Calculated properties

r2SCAN meta-GGA gives thallium gallium sulfide (I222) a V/N of 24 A^3/atom.
DFT (PBEsol) gives InAlGa₂P₂Sb₂ (P1) a V/N of 25 A^3/atom.
DFT (PBEsol) predicts that SrAg₂Si₂ (Fmmm) has a V/N of 20 A^3/atom. Experimentally, SrAg2Si2 (I4/mmm) has a volume of 20.11 Å³/atom (diffraction).
DFT (PBEsol) predicts that Ta₄MoC₄ (I4/m) has a V/N of 12 A^3/atom.
MACE-MPA-0 (machine-learned potential) predicts that CaMn₄Ge₆ (I4̄2m) has a V/N of 16 A^3/atom.
HSEsol gives Co5GaBC (Imm2) (remark: doubtful: it relaxed to a cell whose proportions differ from the given one's by over 8%) a V/N of 10 A^3/atom.
r2SCAN meta-GGA gives AlB₂SbAs₂ (Cm) (remark: doubtful: it relaxed to a cell whose proportions differ from the given one's by over 8%) a V/N of 18 A^3/atom.
DFT (PBEsol) gives InSnO₂ (C2/m) a V/N of 16 A^3/atom.
DFT (PBEsol) predicts that Ca₂H₃F (Pmc2₁) has a V/N of 12 A^3/atom.
PET-MAD-S 1.6 (machine-learned potential) predicts that Ca2PoTe (P4/mmm) has a V/N of 34 A^3/atom.
r2SCAN meta-GGA gives ordered Hf₀.₅Zr₀.₅O (P321) a V/N of 13 A^3/atom.
PET-OMAD-S (machine-learned potential) predicts that Zr₂TaSi₂ (P4/mbm) has a V/N of 17 A^3/atom.
DFT (PBEsol) predicts that ZnHfN2 (R-3m) has a V/N of 14 A^3/atom.
r2SCAN meta-GGA gives HfNi2Te3 (C2/m) a V/N of 23 A^3/atom.
SevenNet-0 (machine-learned potential) gives Sc₂PAsO₈ (Cmmm) a V/N of 10 A^3/atom.
PET-OMat-S (machine-learned potential) gives Ba₄Pd₈As₄BiSb₃ (Amm2) a V/N of 24 A^3/atom.
PET-OMAD-S (machine-learned potential) gives TaPt₈ (I4/mmm) a V/N of 15 A^3/atom.
r2SCAN meta-GGA gives Ni2Co3Cu3Al8 (Amm2) a V/N of 12 A^3/atom.
PET-OMat-S (machine-learned potential) gives Y₅W₂S₁₂ (C2/m) a V/N of 23 A^3/atom.
r2SCAN+rVV10 predicts that Y4Ni8AlGaGe6 (I-42m) has a V/N of 16 A^3/atom.
EAM (force field) gives Ti₁₃Ni₂ (P1̄) a V/N of 17 A^3/atom.
r2SCAN+rVV10 predicts that Co3RhPt2Al8 (Cm) has a V/N of 14 A^3/atom.
DFT (PBEsol) gives Sr3NiAg (C2/m) a V/N of 33 A^3/atom.
SevenNet-l3i5 (machine-learned potential) gives Sr2Nb2O7 (Cmc21) a V/N of 14 A^3/atom. Experiment gives it a volume of 13.58 Å³/atom (diffraction).